RuCuTi2 [Fm-3m] | PET-OMAD-S (machine-learned potential) | longitudinal sound velocity vl (polycrystalline) 5.124 km s⁻¹ | speed of sound (shear waves, polycrystal) 1.893 km s⁻¹ | ΘD (elastic) 264.9 K
Zn5CdTe6 [P31m] | PBEsol | longitudinal sound velocity vl (polycrystalline) 3.651 km s⁻¹ | speed of sound (shear waves, polycrystal) 1.929 km s⁻¹ | ΘD (elastic) 209.3 K
Sr2Ir2Zn3Cd [Pm] | PBEsol | longitudinal sound velocity vl (polycrystalline) 3.369 km s⁻¹ | speed of sound (shear waves, polycrystal) 1.626 km s⁻¹ | ΘD (elastic) 192.3 K
pyrite-type PtBi2 [Pa-3] | PET-OMAD-S (machine-learned potential) | longitudinal sound velocity vl (polycrystalline) 3.043 km s⁻¹ | speed of sound (shear waves, polycrystal) 1.427 km s⁻¹ | ΘD (elastic) 163.0 K [expt.: Debye temperature 199 K (cubic beta phase, single crystal, calorimetric, relaxation calorimetry)]